Cs2U2O7 (C2/m), neutral O vacancy (3-fold site), 33-atom cell
functional: r2SCAN
largest spin moment on one atom: 0.603 μB

silver bismuth tungstate (AgBiW2O8) (C2/m), point defect H_{i}^0, 24-atom cell
functional: r2SCAN+D3(BJ)
remark: doubtful: the result may have an error that comes from the set-up or the analysis
largest spin moment on one atom: 0.392 μB

Mg3MnO4 (I4/mmm), (100) surface, 8.5 Å film
functional: r2SCAN+rVV10
remark: not the ground state
largest spin moment on one atom: 4.324 μB

potassium manganese chloride (KMnCl3) (P4/mbm)
functional: HSE06
remark: not the ground state
largest spin moment on one atom: 4.601 μB
experiment: KMnCl3 (β, Pnma): ordered moment 3.78 μB (for Mn, spiral magnetic structure)

GaAl6P4As3 (R3m), point defect v_{As}^0 (site 2 of 3), 42-atom cell
functional: r2SCAN
largest spin moment on one atom: 0.113 μB

Tl2MnCl2Br4 (I4/mmm), (101) surface, 5.7 Å film
functional: r2SCAN
largest spin moment on one atom: 3.097 μB

nickel(II) chloride (NiCl2) (P63mc)
functional: HSE06
largest spin moment on one atom: 1.602 μB
experiment: NiCl2 (R-3m): ordered moment 2.11 μB (for Ni)

tetragonal Sr2CoOsO6, (100) surface, 5.5 Å film
functional: r2SCAN
largest spin moment on one atom: 2.659 μB

CoMnO3 (R-3)
functional: r2SCAN+rVV10
largest spin moment on one atom: 2.590 μB

beta-magnesium molybdate, point defect Cu_{Mo} (site 1 of 2), 1 in 4
functional: PBEsol
remark: doubtful: two programs disagree under PBEsol
largest spin moment on one atom: 0.773 μB

K2NaFeF6 (Fm-3m)
functional: r2SCAN
largest spin moment on one atom: 4.262 μB

BaPb2C2O6F2 (R-3m), In substituting for Pb, 1 in 8
functional: HSE06+D3(BJ)
remark: doubtful: the result may have an error that comes from the set-up or the analysis
largest spin moment on one atom: 0.190 μB

NiVO4 (C2/c), (110) surface, 9.0 Å film
functional: PBEsol
largest spin moment on one atom: 0.669 μB

BaPbFeNbO6 (F-43m)
functional: SCAN0
largest spin moment on one atom: 4.312 μB

MnBiS2Cl (Pnma), (010) surface, 5.7 Å film
functional: HSE06
remark: not the ground state
largest spin moment on one atom: 4.524 μB

PbMnBr4 (P2/m), two-dimensional crystal, 2 layers
functional: rVV10
largest spin moment on one atom: 4.527 μB

Fe5Co3B8 (Pmm2), point defect C_{B} (site 6 of 8), 12.5% C
functional: PBEsol
remark: doubtful
largest spin moment on one atom: 1.181 μB

SrMoF6 (P312), neutral F interstitial, 24-atom cell
functional: PBEsol
largest spin moment on one atom: 1.052 μB

CoCNO2H5Cl2 (C2/c)
functional: HLE16
largest spin moment on one atom: 2.542 μB

U2PdS4 (Fdd2)
functional: HLE17
remark: doubtful: the moment doesn't fit the electron count, so bands are partly filled on this k-mesh
largest spin moment on one atom: 2.489 μB

Co2AgAl2 (R3m), point defect Ga_{Al} (next to 3 Ag, 6 Al and 3 Co), 1 in 14
functional: r2SCAN+rVV10
largest spin moment on one atom: 1.644 μB

Mg2VO4 (Fd-3m)
functional: HISS
largest spin moment on one atom: 0.821 μB

rutile-type iridium oxide, point defect Mn_{Ir}, 1 in 8
functional: HSE06
largest spin moment on one atom: 2.857 μB

scheelite-type UGeO4
functional: PBEsol+SOC
remark: doubtful: the moment doesn't fit the electron count, so bands are partly filled on this k-mesh
largest spin moment on one atom: 1.610 μB
largest orbital moment on one atom, in size: 2.197 μB

thortveitite-type indium disilicate, point defect W_{In}, 1 in 6
functional: SCAN+rVV10
remark: doubtful: differences from other cells or methods may come from unequal k-meshes, smearings or other settings
largest spin moment on one atom: 2.214 μB

La4N2O3 (C2/m), neutral La vacancy (6-fold site), 45-atom cell
functional: r2SCAN
remark: doubtful
largest spin moment on one atom: 1.004 μB

BaRuO4F (C2/m)
functional: vdW-DF2
largest spin moment on one atom: 0.523 μB

ordered Ta1.5Nb0.5O5 (Cm), point defect N_{O} (site 8 of 8), 5% N
functional: r2SCAN
remark: doubtful
largest spin moment on one atom: 0.544 μB

Ba2CuF6 (Cmce)
functional: r2SCAN+rVV10
largest spin moment on one atom: 0.769 μB

SrMnF6 (R-3m)
functional: HISS
largest spin moment on one atom: 2.671 μB

AgCo2GaF8 (Cmmm)
functional: PBEsol
remark: not the ground state
largest spin moment on one atom: 2.591 μB

Mn2GeSe4 (I-42m), (101) surface, 5.1 Å film
functional: MGGAC
remark: not the ground state
largest spin moment on one atom: 4.479 μB